- cubic BaSrTi2O6 (space group #225): DFT-PBE calculated direct band gap 1.805 eV [measured: BaSrTi2O6 (alloy, Pm-3m): smallest direct gap 3.96 eV (film, optical transmittance)]
- C, nanosheet: DFT-PBEsol (remark: doubtful) work function Φ 4.31 eV
- orthorhombic Ni3In3Sb2 (space group #25): TPSS calculated energy band gap 0.00 eV
- rhombohedral In4GaPAs4 (space group #160), -2.4% axial strain in the [0001] direction: DFT-PBEsol strain energy Es 4.761 meV/atom, σ (uniaxial, tension positive) -2.351 GPa
- rhombohedral Ti2NbTa2C5 (space group #160), -3% uniaxial deformation along [0001], cell otherwise fixed: DFT-PBEsol ⟨dNN⟩ 2.165 Å, minimum first-shell distance around Ti 2.147 Å, longest Ti bond length in the first coordination shell 2.157 Å
- monoclinic Ti3N2O3 (space group #8), +1% (010) biaxial strain: PET-OMAD-S (machine-learned potential) volume per atom 11.4 A^3/atom
- cubic perovskite KMgF3 (space group Pm-3m), +1% biaxial strain in the (110) plane: DFT-PBE volume per atom 13.4 A^3/atom [measured: unstrained KMgF3 (Pm-3m): volume 12.67 Å³/atom (diffraction)]
- rhombohedral ordered In0.2Ga0.8P (space group #160), under an applied pressure of 0.5 GPa: DFT-PBEsol volume per atom 21.0 A^3/atom
- tetragonal ordered Sc0.5Al0.5N (space group #141), +1.6% (001) biaxial strain: DFT-PBEsol strain energy Es 5.677 meV/atom, mean in-plane stress (negative in compression) 6.016 GPa
- monoclinic TiZr3S2Se6 (space group #6): PBE+D3(BJ) average of the 6 shortest interatomic distances from the Ti site 2.544 Å
- L12 FePt3 (space group #221), using the VPt3 cell parameters: DFT-PBEsol ⟨dNN⟩ 2.735 Å, average of the 12 shortest interatomic distances from the Fe site 2.735 Å
- CoPdCu (space group P-3m1): DFT-PBEsol formation enthalpy 0.10 eV atom⁻¹
- 27R-SiC, -0.8% axial strain in the [11-20] direction: GFN1-xTB (tight binding) mh* (harmonic average over directions) 0.928 m₀ [measured: unstrained SiC (alpha, wurtzite, P63mc): hole mass 1 m_e (300 K)]
- rhombohedral Y3Sc2Al2N7 (space group #160), -1.5% (0001) biaxial strain: DFT-PBE volume per atom 11.7 A^3/atom
- orthorhombic MnFe2Pd2Ni7 (space group #25): DFT-PBE net spin moment 1.22 Bohr magnetons per atom
- Hg2SSe (space group Cm), +2.4% biaxial strain in the (001) plane: PET-OMAD-S (machine-learned potential) volume per atom 27.5 A^3/atom
- trigonal CdHgBe2Se4 (space group #156): PET-OMat-S (machine-learned potential) bulk elastic modulus 53 GPa
- Cs3MnFe2F9 (space group P63/mmc): PBE+U unit-cell parameter a 6.310 Å, cell length c 15.01 Å
- SnCd2Te3 (space group I4/mmm): DFT-PBE density of states within about 0.2 eV of the Fermi energy 0.279 states/eV per atom
- Sc2Cd3SnO8 (space group Cm), +3% uniaxial strain along [001], other dimensions held: revTPSS mh* (harmonic average over directions) 3.894 m₀
- KLiTe2 (space group P63/mmc), at 1.5 GPa: DFT-PBEsol unit-cell parameter a 4.758 Å, cell length c 12.90 Å, calculated density 3.954 g cm⁻³, ⟨dNN⟩ 2.969 Å, minimum first-shell distance around Li 3.071 Å, longest Li bond length in the first coordination shell 3.071 Å
- β-Sn-type InSb: HSE06+D4 calculated energy band gap 0.00 eV [measured: InSb (sphalerite, F-43m): band gap 0.17 eV (300 K, direct)]
- cubic Zn3AsSb (space group #221): SevenNet-0 (machine-learned potential) (remark: doubtful: the cell is unstable against strain in DFT) elastic stiffness c11 79.98 GPa, elastic stiffness c12 30.45 GPa, elastic stiffness c44 -9.63 GPa
- cubic Ni4SiGeO8 (space group #216), -4.5% (001) biaxial strain: DFT (LDA) net spin moment 0.57 Bohr magnetons per atom